First-principles data

crystal; symmetry; system; theory; calculated band gap [eV]; measured
Ba2BiTaS6; Fm-3m, cubic; at 2 GPa; HSE06@PBE; 1.88; -
BaPbAsI; Pmm2; -; B3LYP; 1.04; -
M'-yttrium tantalate; P2/c, monoclinic; +0.5% biaxial strain in the (100) plane; AM05; 3.98; YTaO4 (P2/c): optical gap 5.1 eV (at an unstated temperature, from absorption and luminescence, on a powder)
AlB6Sb7; Fmm2; -; vdW-DF; 0.00; -
Ga2Se2Te; R-3m, rhombohedral; on the lattice of Sb2Se2Te; HSE03; 0.00; -
Mg4SeTe3; P-4m2; +1.5% biaxial strain in the (100) plane; HSE06@PBE; 2.82; -
Fe3Ni6GeSi2; P-3m1, trigonal; -; AM05; 0.00; -
Sn3SSe5; P3m1; on the lattice of Pt3SSe5; HSEsol; 0.00; unstrained Sn3SSe5 (alloy, P-3m1): optical gap 1.41 eV (300 K, piezoreflectance)
ordered Cd0.5Hg0.5Cl2; P-4m2, tetragonal; -; HSE06@PBE; 3.20; -
InGa3As4; Pm; -; PBE+D3; 0.00; In0.25Ga0.75As (alloy, F-43m): band gap 1.18 eV (film, strained on GaAs, optical measurement)
ordered Zr0.5Ti0.5O2; P21, monoclinic; -; GLLB-SC; 4.66; Zr0.5Ti0.5O2 (alloy, Pbcn): band gap 3.65 eV (diffuse reflectance at room temperature)
zinc-blende tin carbide; F-43m, cubic; -; GGA-PBE; 0.80; -